Q: What does r²SCAN give for tetragonal SrCu2SiS4 in I-42m (+2.4% isotropic strain within the (001) plane)?
A: The (001) out-of-plane strain is -3.978 %.

Q: What does PBEsol on HSE06 bands with spin–orbit coupling give for CsIrSe2 in R3m?
A: The electron mobility averaged over all directions at 300 K is 135.2 cm² V⁻¹ s⁻¹, the electron mobility in the ab plane at 300 K is 168.5 cm² V⁻¹ s⁻¹, the c-axis component of the electron mobility tensor at 300 K is 68.42 cm² V⁻¹ s⁻¹, the p-type carrier mobility at 300 K (orientational average) is 20.95 cm² V⁻¹ s⁻¹, the hole mobility in the ab plane at 300 K is 27.38 cm² V⁻¹ s⁻¹ and the c-axis μ_p at 300 K is 8.095 cm² V⁻¹ s⁻¹.

Q: What does PBEsol give for Ba2LaO3F in P4/nmm?
A: The min. optical phonon freq. at Γ (imag. as negative) is -111.9 cm-1, the average high-frequency dielectric constant is 3.831, the direction-averaged n(0) is 1.957 and the Δn (n_e − n_o) is -0.034.

Task: estimate the HSE06+D3(BJ) result for monoclinic Sc3H2FBr3I3 in Cm.
Answer: bulk modulus B_0 37 GPa

Q: What does PBEsol give for tetragonal Ga4Al2P3As3 in P-4m2 (uniaxial strain ∥ [100]: +3%) (remark: doubtful)?
A: The average high-frequency dielectric constant is 11.10 and the direction-averaged n(0) is 3.331.

Task: estimate the MACE-MPA-0 (machine-learned potential) result for cubic Y6SnGeC2 in Fm-3m.
Answer: E_form -0.63 eV/atom

Task: estimate the HISS result for rhombohedral In3GaN3Sb in R3m.
Answer: D(E) averaged from about 0.2 eV below to about 0.2 eV above E_F 0.141 states/eV per atom

Task: estimate the r²SCAN result for MgSc4Zr in P4/mmm.
Answer: resistivity ρ at 300 K 79.9 μΩ-cm

Q: What does r²SCAN give for tetragonal ZrHf2Ru in P4mm?
A: The E_form is -0.33 eV/atom.

Q: What does r²SCAN give for orthorhombic hafnium zirconate in Cmmm (+0.5% isotropic strain within the (100) plane)?
A: The min. optical phonon freq. at Γ (imag. as negative) is 112.0 cm-1, the κ_l,avg (300 K) is 18.53 W/(m·K) and the isotropic average of the lattice thermal conductivity tensor at 300 K in the absence of isotopic disorder is 18.70 W/(m·K).

Q: What does PET-MAD-S 1.6 (machine-learned potential) give for tetragonal Sn3Si in P-4m2 (remark: metallic, and in good metals electrons carry most of the heat; the lattice part leaves out scattering by electrons, so may be too high)?
A: The κ_l,avg (300 K) is 17.09 W/(m·K), the 300 K lattice thermal conductivity (LTC) transverse to the c axis is 18.30 W/(m·K), the lattice thermal conductivity in the c direction at 300 K is 14.67 W/(m·K) and the isotropic average of the lattice thermal conductivity tensor at 300 K in the absence of isotopic disorder is 18.16 W/(m·K).

Experimentally, Se (trigonal, P3121) at ambient pressure has a highest zone-centre phonon of 233 cm⁻¹ (vibrational spectroscopy).
Q: What does vdW-DF3-opt2 give for rhombohedral elemental selenium in R-3 (at 6 GPa) (remark: without LO-TO splitting)?
A: The highest Γ-point phonon frequency is 193 cm-1.